At the GGA-PBE level, Ruddlesden–Popper Sr2FeO3F ((001) plane strained biaxially by -0.5%) shows a net magnetic moment of 0.62 μB per atom.
In experiments on unstrained Fe0.6Ni0.4 (alloy, Fm-3m), the saturation moment per atom is 1.78 μB (magnetisation). According to r²SCAN, Fe3Ni2 [C2/m] (-2.25% uniaxial strain along [001]) has a net magnetic moment of 1.95 μB per atom.
At the HSE level, a nanosheet of Bi1 Mn1 Sb1 Te4 (under an in-plane biaxial strain of +3.6%) shows a net magnetic moment of 0.71 μB per atom.
At the r²SCAN level, olivine-type CoPO4 shows a net magnetic moment of 0.00 μB per atom.
According to GGA-PBEsol, B3 C3 Ce1 [R3m] (ε_biax = +3% in the (0001) plane, all other strains zero) has a net magnetic moment of 0.06 μB per atom.
According to r²SCAN, Cu1 F6 Fe1 Li1 [P42nm] has a net magnetic moment of 0.44 μB per atom.
At the DFT-LDA level, ilmenite-type MnTiO3 ((0001) plane strained biaxially by -4.5%) shows a net magnetic moment of 0.00 μB per atom.
According to optB86b-vdW, Co4 Ni1 Rh2 [Imm2] has a net magnetic moment of 1.11 μB per atom.
At the DFT-LDA level, a sheet of CoWS2Br2 (remark: doubtful) shows a net magnetic moment of 0.12 μB per atom.
According to GGA-PBE, Cr1 Nb1 O4 [Cmcm] (lattice parameters set to CrVO4 values) has a net magnetic moment of 0.50 μB per atom.
According to r²SCAN, Ni1 O5 Sc1 Sr2 [Ima2] has a net magnetic moment of 0.00 μB per atom.
At the GGA-PBEsol level, Sn2 V1 [P6422] (+3.6% axial strain in the [0001] direction) shows a net magnetic moment of 0.24 μB per atom.
At the GGA-PBE level, Al1 Cu1 In1 Mn1 [P4mm] shows a net magnetic moment of 0.65 μB per atom.
Measurements on PtNi3 (Cu3Au type (L1_2), ordered, Pm-3m) at ambient pressure find a saturation moment per atom of 0.38 μB (annealed, ordered; extrapolated to 0 K). At the GGA-PBEsol level, L12 PtNi3 (at 2 GPa) shows a net magnetic moment of 0.59 μB per atom.
At the r²SCAN level, Y2MnSbO7 [Imma] shows a net magnetic moment of 0.36 μB per atom.
At the GGA-PBE level, Cr1 Sb1 [P63/mmc] (at 10 GPa) shows a net magnetic moment of 1.26 μB per atom.